Be4ThN4 [I422]
functional: DFT (r2SCAN)
volume per atom: 11.2 A^3/atom

Pb$_{2}$BeSi$_{2}$O$_{7}$ [C2/c]
functional: DFT (r2SCAN)
volume per atom: 12.8 A^3/atom

κ-Ga$_{2}$O$_{3}$
functional: DFT (r2SCAN)
volume per atom: 10.2 A^3/atom
measured: Ga2O3 (C2/m): volume = 10.44 Å³/atom (273 K, diffraction)

LiYSnWO$_{6}$ [P2$_{1}$]
functional: DFT (r2SCAN)
volume per atom: 13.0 A^3/atom

K$_{10}$Cd$_{5}$OTe$_{9}$ [C2/m]
functional: r2SCAN+rVV10
volume per atom: 35.5 A^3/atom

Sr$_{4}$Bi$_{2}$O [I4/mmm]
functional: r2SCAN+rVV10
volume per atom: 31.2 A^3/atom

Sc$_{3}$Sb$_{4}$ [P4/nmm]
functional: DFT (r2SCAN)
volume per atom: 25.5 A^3/atom

RaSi$_{5}$PN$_{9}$ [Pmn2$_{1}$]
functional: DFT (r2SCAN)
volume per atom: 11.9 A^3/atom

ordered GaSb$_{0.5}$P$_{0.5}$ [I$\bar{4}$2d]
functional: r2SCAN+rVV10
volume per atom: 23.9 A^3/atom

famatinite (Cu$_{3}$SbS$_{4}$)
functional: DFT (r2SCAN)
volume per atom: 19.4 A^3/atom
measured: volume = 19.55 Å³/atom (diffraction)

Rb$_{4}$Gd$_{2}$MgHfO$_{8}$ [Cmcm]
functional: r2SCAN+rVV10
volume per atom: 16.0 A^3/atom

KTiON [Pca2$_{1}$]
functional: DFT (r2SCAN)
volume per atom: 16.3 A^3/atom

Sm$_{3}$Ni$_{4}$Si$_{4}$I [I$\bar{4}$m2]
functional: DFT (r2SCAN)
volume per atom: 19.4 A^3/atom

Fe$_{3}$Pt$_{5}$Si [P4/mmm]
functional: DFT (r2SCAN)
volume per atom: 14.5 A^3/atom

Na$_{16}$Hg$_{3}$Te$_{8}$ [R$\bar{3}$m]
functional: r2SCAN+rVV10
volume per atom: 31.1 A^3/atom

TiNi$_{14}$Si [C2/m]
functional: DFT (r2SCAN)
volume per atom: 10.7 A^3/atom

RhIn$_{3}$Te [Pnma]
functional: DFT (PBEsol)
volume per atom: 24.9 A^3/atom

Ca5LaNi9 [P31m]
functional: r2SCAN+rVV10
volume per atom: 22.1 A^3/atom

NaSbS$_{2}$ [R$\bar{3}$]
functional: hybrid DFT (HSE06)
volume per atom: 25.6 A^3/atom
measured: NaSbS2 (P-1): volume = 23.95 Å³/atom (diffraction)

YMo$_{19}$O$_{59}$ [P1]
functional: r2SCAN+U
volume per atom: 14.0 A^3/atom

CsMg(BF$_{4}$)$_{3}$ [R$\bar{3}$]
functional: DFT (r2SCAN)
volume per atom: 16.2 A^3/atom

GaTh$_{2}$N$_{2}$ [P4/nmm]
functional: DFT-LDA
volume per atom: 16.5 A^3/atom

AgCdI$_{3}$ [R$\bar{3}$]
functional: hybrid DFT (HSE06)
volume per atom: 38.7 A^3/atom

cubic pyrochlore Ca$_{2}$Ta$_{2}$O$_{7}$
functional: HSEsol
volume per atom: 12.6 A^3/atom
measured: volume = 12.67 Å³/atom (diffraction)